formula; symmetry; system; method; remark; result; experimental value
CuPt-ordered In2PAs; R3m; -; LDA; -; frequency of the lowest Γ-point optical mode (negative values denote imaginary frequencies) 46.52 cm^-1; -
Sc2Cl3Br3; R3; -; r2SCAN+D3(BJ); doubtful; CBM effective mass 2.85 m₀; -
Ag2H6SeSO10; P1; -; PBEsol; -; "G_Hill 8.16 GPa; modulus of elasticity (Hill average) 22.53 GPa; Poisson's ratio (Voigt–Reuss–Hill average) 0.381; polycrystalline longitudinal elastic wave velocity vl 3.451 km s⁻¹; transverse sound velocity vt of the polycrystalline aggregate 1.515 km s⁻¹; Debye temperature ΘD from the average sound velocity 225.5 K"; -
SrAg2ZrTe4; Cmm2; -; AM05; -; formation energy -0.68 eV per atom; -
YInGa2O6; P-3m1; -; PBEsol; without LO-TO splitting; maximum zone-center phonon frequency (no LO-TO splitting) 677 cm^-1; -
ScCd4; I4/m; -; AM05; -; electronic DOS g(EF) 0.511 states/eV per atom; -
Co3Al2VO8; R-3m; -; PBE+U; -; "unit cell dimension a 5.826 Å; unit-cell parameter c 14.63 Å"; -
NiAs-type CrSb; -; -; PBE; -; frequency of the lowest Γ-point optical mode (negative values denote imaginary frequencies) 131.1 cm^-1; -
Mo4Re; C2/m; +1% biaxial strain in the (001) plane; LAK; -; D(E) averaged from about 0.2 eV below to about 0.2 eV above EF 0.713 states/eV per atom; -
Ca2PbO4; Pbam; -; PBEsol; -; "mass density 6.075 g cm⁻³; mean NN distance 2.223 Å; unit cell dimension a 5.824 Å; unit-cell edge length b 9.750 Å; unit-cell parameter c 3.382 Å; Ca-site bond length averaged over the 7 nearest neighbours 2.453 Å"; a = 5.832, b = 9.766, c = 3.375 Å (diffraction, on the paper's own axes)
HfGeSi2O8; I-4m2; -; PBEsol; -; CBM effective mass 0.38 m₀; -
TiWAl2Ru2; Imm2; -; PBE; -; D(E) averaged from about 0.2 eV below to about 0.2 eV above EF 1.226 states/eV per atom; -